Calculated properties

Calculations on Mg2TeS (space group Pna21) with DFT-HSE06 yield a computed electronic band gap of 3.7 eV.

With DFT-r2SCAN, we obtain for Ta<sub>5</sub>Si<sub>8</sub> (space group P4/mbm) a formation enthalpy of -0.2 eV per atom.

Calculations on KInS<sub>2</sub> (space group I4/mcm) with HSE06+D3 yield a cell volume per atom of 24 Å³ per atom. Measurements on KInS2 (C2/c) find a volume of 27.91 Å³/atom (diffraction).

Calculations on Va<sub>O</sub><sup>×</sup> in La<sub>3</sub>Ni<sub>4</sub>O<sub>12</sub> (space group R-3c) (in the oxygen-rich limit) with DFT-r2SCAN yield a formation energy E<sub>f</sub> of 0.1 eV.